Calculated properties

trigonal Hg3SeTe2 (P3m1) by optB88-vdW => volume 35 Å3/atom
m-hafnia by PET-MAD-S 1.6 (machine-learned potential) => volume 12 Å3/atom [measured: volume 11.53 Å³/atom (diffraction)]
hexagonal ordered Ge1.5Sn1.5N4 (P-6), -2.4% biaxial strain in the (0001) plane by DFT-PBE => volume 14 Å3/atom
beta-quartz silicon dioxide, +1.5% uniaxial strain along [1-100] by DFT-PBEsol => volume 14 Å3/atom [measured: unstrained SiO2 (P6222): volume 13.23 Å³/atom (diffraction)]